With PBE+D3(BJ), we obtain for CdI2-type HfS<sub>2</sub> a conduction-band effective mass of 0.55 m_e.

Calculations on Zn<sub>2</sub>CaP<sub>2</sub> in P-3m1, no. 164 (-3% biaxial strain parallel to (10-10)) with r2SCAN+rVV10 yield a calculated minimum direct energy gap of 1.262 eV.

Calculations on cubic ZrCaO<sub>3</sub> with GW (G₀W₀@PBEsol) yield a calculated E<sub>g</sub> of 5.04 eV.

Calculations on NiRbF<sub>3</sub> in Pm-3m, no. 221 with HSE yield a maximum local spin moment of 1.749 Bohr magnetons.

With GGA-PBEsol, we obtain for ZrVC2 in P4/mmm an electronic DOS in a window of about ±0.2 eV centered on the Fermi energy of 0.471 states/eV per atom, an average electron speed at the Fermi level of 4.021 10⁵ m/s, a polycrystalline shear modulus in the Voigt-Reuss-Hill approximation of 181.3 GPa, an E<sub>VRH</sub> of 440.8 GPa, a C<sub>11</sub> of 489.4 GPa and a C<sub>12</sub> of 167.7 GPa.

With MACE-MPA-0 (machine-learned potential), we obtain for SnBaSc<sub>2</sub>O<sub>6</sub> in R3, no. 146 a polycrystalline shear modulus in the Voigt-Reuss-Hill approximation of 57.83 GPa, an E<sub>VRH</sub> of 150.2 GPa, a C<sub>11</sub> of 236.7 GPa, a C<sub>12</sub> of 92.23 GPa, a C<sub>13</sub> of 72.36 GPa and a C<sub>33</sub> of 185.9 GPa.

Calculations on NaAg3Cl4 in P-43m with GFN1-xTB (tight binding) yield a frequency of the lowest Γ-point optical mode (negative values denote imaginary frequencies) of 36.12 cm^-1.

With HSE06@PBE, we obtain for ordered Ge<sub>0.6</sub>Sn<sub>0.4</sub>Te in C2/m, no. 12 a calculated E<sub>g</sub> of 0.34 eV.

Calculations on Fe<sub>2</sub>BaP<sub>2</sub> in I4/mmm, no. 139 (-2% biaxial strain parallel to (100)) with PET-OMat-S (machine-learned potential) yield an elastic strain energy of 8.222 meV/atom and a mean in-plane stress σ<sub>∥</sub> (positive = tensile) of -3.646 GPa.

Calculations on CuAg<sub>3</sub>I<sub>4</sub> in R-3m, no. 166 with r²SCAN (remark: doubtful) yield a hole effective mass (harmonic mean over directions) of 0.760 m_e.

Calculations on LaZnPO in P4/nmm with GW (G₀W₀@PBEsol) yield a calculated E<sub>g</sub> of 1.45 eV. Experiment gives LaZnPO (P4/nmm) a band gap of 1.5 eV (approximate).

Calculations on anatase-type SnO2 in I41/amd (+2.4% biaxial strain in the (001) plane) with GGA-PBEsol yield a frequency of the lowest Γ-point optical mode (negative values denote imaginary frequencies) of 137.8 cm^-1, a mean electronic dielectric constant ε<sub>∞</sub> of 4.289 and a zero-frequency electronic refractive index (directional average) of 2.071. As measured, unstrained SnO2 (P42/mnm) has a refractive index of 2 (at 589 nm). As measured, unstrained SnO2 (rutile, P42/mnm) has an electronic permittivity of 3.9.

With rev-vdW-DF2, we obtain for rosiaite (PbSb<sub>2</sub>O<sub>6</sub>) a hole effective mass (harmonic mean over directions) of 0.702 m_e.

Calculations on TaW<sub>2</sub>N<sub>3</sub> in Immm, no. 71 with GGA-PBEsol yield a volume per atom of 10.2 Å³/atom.

With r²SCAN, we obtain for Lu<sub>8</sub>Te in P-62m, no. 189 (-3% [11-20] uniaxial strain) a ⟨ε<sub>⊥</sub>⟩ of 0.701 %.

With PET-OMAD-S (machine-learned potential), we obtain for WNbO<sub>4</sub> in Cmmm, no. 65 a volume per atom of 11.3 Å³/atom.

Calculations on SnFeBa<sub>2</sub>O<sub>6</sub> in P4/mmm, no. 123 (-2.25% [001] uniaxial strain) with PET-OMat-S (machine-learned potential) yield an elastic strain energy of 4.231 meV/atom and a σ (uniaxial, tension positive) of -4.398 GPa.

With SevenNet-0+D3(BJ) (machine-learned potential), we obtain for ordered SnS<sub>1.5</sub>Se<sub>0.5</sub> in Pmc2<sub>1</sub>, no. 26 (+1% [010] uniaxial strain) a volume per atom of 23.2 Å³/atom.

With GGA-PBEsol, we obtain for Ga2ScAlO6 in R-3 a calculated E<sub>g</sub> of 3.73 eV.

With PET-OMat-S (machine-learned potential), we obtain for cubic perovskite KSnI3 in Pm-3m a volume per atom of 49.1 Å³/atom.

With r²SCAN, we obtain for VNbC in P4/nmm, no. 129 a ρ<sub>calc</sub> of 7.070 g/cm^3, a nearest-neighbor distance averaged over all atoms of 2.057 Å, a length of lattice vector a of 3.166 Å, a c-axis lattice parameter of 7.304 Å and an average first-shell bond length around the V site of 1.995 Å.

Calculations on VNa<sub>3</sub>F<sub>8</sub> in Cmcm, no. 63 with PBE+U yield a net magnetic moment μ of 0.00 μ_B/atom.

Calculations on SnSi<sub>5</sub> in I-4m2, no. 119 with DFT-LDA yield a frequency of the lowest Γ-point optical mode (negative values denote imaginary frequencies) of 88.87 cm^-1.

With GGA-PBE, we obtain for Au<sub>2</sub>SiS<sub>3</sub> in Cc, no. 9 a volume per atom of 27.1 Å³/atom.

With r²SCAN, we obtain for AlNiCoIr in F-43m, no. 216 an electronic DOS in a window of about ±0.2 eV centered on the Fermi energy of 0.440 states/eV per atom, an average electron speed at the Fermi level of 3.873 10⁵ m/s, a spin polarisation near the Fermi level of -30.63 % and a maximum local spin moment of 1.710 Bohr magnetons.

With rev-vdW-DF2, we obtain for AlN in P6<sub>3</sub>/mmc, no. 194 a volume per atom of 15.5 Å³/atom. Experimentally, AlN (P63mc) has a volume of 10.43 Å³/atom (diffraction).

With GGA-PBEsol, we obtain for half-Heusler TiCoAs in F-43m (+3% shear strain between [001] and [110]) (remark: without LO-TO splitting) a highest phonon wavenumber at q = 0 (without LO–TO splitting) of 301 cm^-1.

Calculations on MnCdS<sub>2</sub> in Cm, no. 8 (+1.2% [100] uniaxial strain) with GGA-PBE yield a longest Cd bond length in the first coordination shell of 2.570 Å and a ⟨ε<sub>⊥</sub>⟩ of -0.403 %.

Calculations on ordered Cd<sub>0.75</sub>Zn<sub>0.25</sub>Se in P-43m, no. 215 with DFT-LDA yield a calculated E<sub>g</sub> of 0.32 eV.

With r2SCAN+D3(BJ), we obtain for cinnabar HgTe a volume per atom of 31.2 Å³/atom. As measured, HgTe (F-43m) has a volume of 33.50 Å³/atom (diffraction).

Calculations on Nb<sub>2</sub>TaC<sub>3</sub> in Immm, no. 71 with DFT-LDA yield a ΔE<sub>f</sub> of -0.65 eV per atom.

With r²SCAN, we obtain for TaNb<sub>2</sub>TiC<sub>4</sub> in P2/m, no. 10 (-0.8% biaxial strain parallel to (010)) an electronic DOS in a window of about ±0.2 eV centered on the Fermi energy of 0.334 states/eV per atom, an elastic strain energy of 2.981 meV/atom and a mean in-plane stress σ<sub>∥</sub> (positive = tensile) of -5.403 GPa.